Li6B4O9 (P21/c): theory against experiment

Volume
- calculated, r²SCAN: 9.25 Å³/atom
- expt.: 9.33 Å³/atom (293 K, diffraction)